Calculated properties

Task: estimate the r²SCAN result for RbAl(OH)4 [I-4, #82].
Answer: total magnetic moment per atom 0.00 μ_B/atom

Task: estimate the VASP (PBEsol with hybrid band edges) result for a crystal of SnSe grown at anion share 1 and a temperature of 500 °C, with sodium doping of 10^19.5 per cm³.
Answer: log10 of the hole concentration in cm⁻³ 19.52, acceptor transition level relative to the VBM 0.00163 eV and chemical-potential supersaturation -0.192 eV

Task: estimate the DD-r²SCANH result for orthorhombic MgSiN2 [Pna21].
Answer: calculated band-gap energy 6.60 eV
Experimentally, it has a band gap of 5.6 eV (wurtzite-type superstructure, orthorhombic, powder, X-ray absorption and emission spectroscopy).

Task: estimate the DFT code (PBEsol) result for Si: silicon with 1 Cu and 2 H added, and 1 Si removed, in charge state −1, structure 759f85.
Answer: E − E_start 0.01 eV

Task: estimate the r²SCAN result for EuThF6 [P-6m2, #187].
Answer: formation enthalpy -4.28 eV per atom

Q: What does PET-MAD give for the (210) MgNiP surface [Pnma, #62]?
A: The energy of the H2O dissociation transition state, optimised and evaluated with a machine-learned interatomic potential is -0.34 eV, the MLIP molecular adsorption energy of H2O (MLIP-relaxed structures) is -0.98 eV and the E_ads(dissociated H2O, adjacent fragments, MLIP//MLIP) is -1.12 eV.

Q: What does r²SCAN+rVV10 give for the (0001) CsPd3Pb5 surface [P6/mmm, #191] (alternative slab cut)?
A: The γ_surf is 0.37 J/m^2.

Task: estimate the r²SCAN+rVV10 result for the (102) surface of CsPt4P3 [P4/mmm].
Answer: WF 4.33 eV

Task: estimate the r²SCAN+D4 result for ThSiN [R-3m, #166].
Answer: ρ_calc 7.93 g/cm^3 and formation energy ΔEcp relative to the most competing phases -42 meV per atom

Q: What does HSE06+D3 give for Na2PbHg3Cl12 [P2/m]?
A: The calculated direct band gap is 2.79 eV, the ρ_calc is 4.38 g/cm^3 and the formation energy ΔEcp relative to the most competing phases is 43 meV per atom.

Q: What does r²SCAN+rVV10 give for ThOSe [P4/nmm, #129]?
A: The total magnetic moment per atom is 0.00 μ_B/atom.

Task: estimate the r²SCAN result for BaPrFe2Si6 [P4mm, #99] (spin polarisation off).
Answer: ρ_calc 5.30 g/cm^3

Q: What does r²SCAN+rVV10 give for CsCu2Cl3 [Cmcm, #63]?
A: The ρ_calc is 4.15 g/cm^3, the formation energy ΔEcp relative to the most competing phases is 31 meV per atom and the atomisation energy per atom is 3.37 eV per atom.

Q: What does r²SCAN give for Th2Ge [I4/mcm, #140]?
A: The ρ_calc is 10.62 g/cm^3, the formation energy ΔEcp relative to the most competing phases is -12 meV per atom, the atomisation energy per atom is 5.89 eV per atom and the density of states at the Fermi level is 0.60 per eV per atom.

Task: estimate the r²SCAN+D4 result for Hf2N2ICl [P21/m, #11].
Answer: ρ_calc 7.72 g/cm^3 and formation energy ΔEcp relative to the most competing phases 13 meV per atom

Task: estimate the PET-MAD result for the (001) Pt9Au surface [C2/m, #12].
Answer: energy of the H2O dissociation transition state, optimised and evaluated with a machine-learned interatomic potential 0.17 eV, MLIP molecular adsorption energy of H2O (MLIP-relaxed structures) -0.58 eV and E_ads(dissociated H2O, adjacent fragments, MLIP//MLIP) 0.14 eV

Task: estimate the the study of adsorption in HSE06 (starting from r²SCAN's structures) result for the (0001) ilmenite-type ZnTiO3 surface.
Answer: OH adsorption energy (HSE06) 2.39 eV

Q: What does r²SCAN+rVV10 give for LuSeF [Cmcm]?
A: The ρ_calc is 7.50 g/cm^3, the formation energy ΔEcp relative to the most competing phases is 23 meV per atom and the atomisation energy per atom is 5.84 eV per atom.

Task: estimate the r²SCAN result for CuZn4 [P-3m1, #164].
Answer: volume 13.4 Å³/atom

Q: What does HSE06 give for Li2HfO3 [C2/c, #15]?
A: The volume is 10.0 Å³/atom.

Task: estimate the PBE result for BaAu2Ge2 [I4/mmm, #139].
Answer: formation enthalpy -0.51 eV per atom

Task: estimate the r²SCAN+rVV10 result for the (101) surface of cristobalite-like GeSe2 [I-42d].
Answer: γ_surf 0.55 J/m^2

Task: estimate the DFT code (PBEsol) result for BN: monolayer hexagonal BN with 1 C, 1 O and 1 H added, and 1 B and 2 N removed, structure 6f865d.
Answer: E − E_start -1.86 eV

Q: What does r²SCAN give for NbPS [Immm, #71]?
A: The formation enthalpy is -0.96 eV per atom.

Q: What does r²SCAN give for a H interstitial in CaPr2Pd2 [C2/m, #12] (remark: 4f moments left out)?
A: The binding energy Eb of one inserted H atom is 0.88 eV, the partial atomic volume of a single added H atom is 2.7 Å3 and the ΔM_tot of the cell on adding one H atom is -0.93 μB.

Task: estimate the PBE result for Al3Li with 3% Be for Al.
Answer: APB energy on the glide plane 127 mJ/m², APB energy on the cross-slip plane 111 mJ/m², lattice parameter change on solute addition -0.521 % and site-exchange energy 0.28 eV

Task: estimate the G0W0 from r²SCAN result for Hg4In3Ga5S16 [I-4, #82].
Answer: calculated G0W0 band gap 2.77 eV

Task: estimate the r²SCAN result for V3Cu11Sb2 [P4mm, #99].
Answer: largest atom-resolved magnetic moment 1.28 μB, magnetic polarization J 0.00 T, abs(P(EF)) 0.0 % and ferromagnetic stabilization energy relative to the lowest competing magnetic order -25 meV per magnetic atom

Task: estimate the PBE result for CsNi2S2 [I4/mmm].
Answer: volume 20.8 Å³/atom

Task: estimate the HSE (33% exact exchange) with PBEsol spin-orbit shift result for GaAs, doped with 10^19.35 cm⁻³ Be, grown at 600 °C with anion share 0.7.
Answer: acceptor transition level relative to the VBM 0.0205 eV

Task: estimate the r²SCAN result for beta-ZrSi [Cmcm, #63].
Answer: calculated band-gap energy 0.00 eV
Experiment gives ZrSi (B27, Pnma) a band gap of 0 eV (metallic, no gap).

Task: estimate the r²SCAN result for Ba2Pd2H [Amm2, #38].
Answer: volume 24.4 Å³/atom